Computed values

Crystal & Symmetry & System & Functional & Volume [Å³/atom] & experimental value \\
\hline
InGa$_{2}$NAs$_{2}$ & Imm2, no. 44 & - & mBEEF & 20.2 & - \\
Mn$_{2}$IrRh$_{2}$PtAl$_{2}$ & P-4m2, no. 115 & - & SevenNet-0 (machine-learned potential) & 14.1 & - \\
BaRu$_{2}$Ge$_{2}$ (barium ruthenium germanide) & Fddd, no. 70 & (010)-plane biaxial strain: -1.5% & r2SCAN & 21.2 & - \\
Bi$_{2}$AsSe$_{2}$ & C2/m, no. 12 & under 4 GPa & SCAN+rVV10 & 25.4 & - \\
Ni12AlP3 & P4/mmm & +0.8% biaxial strain in the (100) plane & r2SCAN & 10.5 & - \\
C$_{7}$H$_{3}$F$_{2}$N & P2$_{1}$/m, no. 11 & under 3 GPa & r2SCAN+D3(BJ)-ATM & 9.7 & C7H3F2N (P21/m) at ambient pressure: volume 11.80 Å³/atom (172 K, diffraction) \\
Sc$_{3}$Hf$_{2}$N$_{4}$ (scandium hafnium nitride) & R-3m, no. 166 & uniaxially strained by +0.5% along [0001] & r2SCAN & 13.0 & - \\
Te & Pm-3m, no. 221 & - & PBEsol & 31.3 & Te (P3121): volume 33.99 Å³/atom (diffraction) \\
Ru-Co-Al compound Ru$_{2}$CoAl$_{4}$ & P4/mmm, no. 123 & - & r2SCAN-L & 14.1 & - \\
Mo2Pd2GeSi & Pmc21 & - & vdW-DF3-opt1 & 14.6 & - \\
KCd2Mg2As3 & R-3m & - & vdW-DF-cx & 25.4 & - \\
NaHgF$_{3}$ (sodium mercury fluoride) & R3c, no. 161 & - & PBEsol & 15.0 & - \\